Calculated properties

With B3LYP, we obtain for CuMg$_{2}$GaS$_{4}$ in I$\bar{4}$2m, #121 (remark: without LO-TO splitting) a highest zone-center phonon of 354 cm⁻¹.
Calculations on Ca5VO6 in C2/m with r2SCAN (remark: without LO-TO splitting) yield a highest zone-center phonon of 491 cm⁻¹.
With HSE06, we obtain for LiTa$_{3}$O$_{8}$ in P2$_{1}$/c, #14 (remark: without LO-TO splitting) a highest zone-center phonon of 941 cm⁻¹.
With r2SCANh, we obtain for Sr2Zn3(PO4)2(TeO3)2 in P21/c (remark: without LO-TO splitting) a highest zone-center phonon of 1118 cm⁻¹.
Calculations on YAgO$_{2}$ in P6$_{3}$/mmc, #194 with HSEsol (remark: without LO-TO splitting) yield a highest zone-center phonon of 673 cm⁻¹.
With r2SCANh, we obtain for CaHgO$_{2}$ in R$\bar{3}$m, #166 (remark: without LO-TO splitting) a highest zone-center phonon of 681 cm⁻¹.
With HSEsol, we obtain for Ga$_{2}$GeSe in I$\bar{4}$2d, #122 (remark: without LO-TO splitting) a highest zone-center phonon of 304 cm⁻¹.
Calculations on Mg$_{2}$In$_{3}$CrS$_{8}$ in R$\bar{3}$m, #166 with r2SCAN (remark: without LO-TO splitting) yield a highest zone-center phonon of 368 cm⁻¹.
With r2SCANh, we obtain for Sn$_{3}$GeO$_{5}$ in P2$_{1}$, #4 (remark: without LO-TO splitting) a highest zone-center phonon of 776 cm⁻¹.
Calculations on Gd$_{3}$ScO$_{6}$ in Cmc2$_{1}$, #36 with r2SCAN+rVV10 (remark: without LO-TO splitting) yield a highest zone-center phonon of 645 cm⁻¹.
Calculations on LuVO$_{3}$ perovskite with r2SCAN+U (remark: without LO-TO splitting) yield a highest zone-center phonon of 658 cm⁻¹.
Calculations on wadsleyite (dimagnesium silicate) in Imma, #74 with r2SCAN (remark: without LO-TO splitting) yield a highest zone-center phonon of 945 cm⁻¹. In experiments on Mg2SiO4 (Fd-3m), the highest zone-centre phonon is 834 cm⁻¹ (Raman).
Calculations on YMoO$_{3}$ in Pnma, #62 with r2SCAN+U (remark: without LO-TO splitting) yield a highest zone-center phonon of 676 cm⁻¹.
Calculations on KGeIO$_{6}$ in P312, #149 with HSE06 (remark: without LO-TO splitting) yield a highest zone-center phonon of 740 cm⁻¹.
With HSEsol, we obtain for the silver copper tantalum telluride Ag2CuTaTe4 in P-42m (remark: without LO-TO splitting) a highest zone-center phonon of 218 cm⁻¹.
With HSEsol, we obtain for Ba$_{3}$Al$_{2}$P$_{4}$ in Pnma, #62 (remark: without LO-TO splitting) a highest zone-center phonon of 445 cm⁻¹.
With HSE06, we obtain for WSiO$_{5}$ in C2/c, #15 (remark: without LO-TO splitting) a highest zone-center phonon of 1127 cm⁻¹.
Calculations on calcium pyrovanadate in P$\bar{1}$, #2 with r2SCAN (remark: without LO-TO splitting) yield a highest zone-center phonon of 945 cm⁻¹.
Calculations on Ga$_{4}$TeSe$_{3}$ in Cm, #8 with r2SCAN+rVV10 (remark: without LO-TO splitting) yield a highest zone-center phonon of 302 cm⁻¹.
Calculations on SrThN$_{2}$ in R$\bar{3}$m, #166 with r2SCAN (remark: without LO-TO splitting) yield a highest zone-center phonon of 500 cm⁻¹.
Calculations on MgBeSn$_{2}$As$_{4}$ in I$\bar{4}$, #82 with B3LYP (remark: without LO-TO splitting) yield a highest zone-center phonon of 454 cm⁻¹.
With PBEsol+U, we obtain for Magnéli phase V$_{5}$O$_{9}$ (remark: without LO-TO splitting) a highest zone-center phonon of 723 cm⁻¹.
Calculations on Sc$_{3}$Al$_{5}$O$_{12}$ in Ia$\bar{3}$d, #230 with r2SCAN (remark: without LO-TO splitting) yield a highest zone-center phonon of 926 cm⁻¹.
With r2SCAN+rVV10, we obtain for InSiTe$_{3}$ in P$\bar{3}$1m, #162 (remark: without LO-TO splitting) a highest zone-center phonon of 488 cm⁻¹.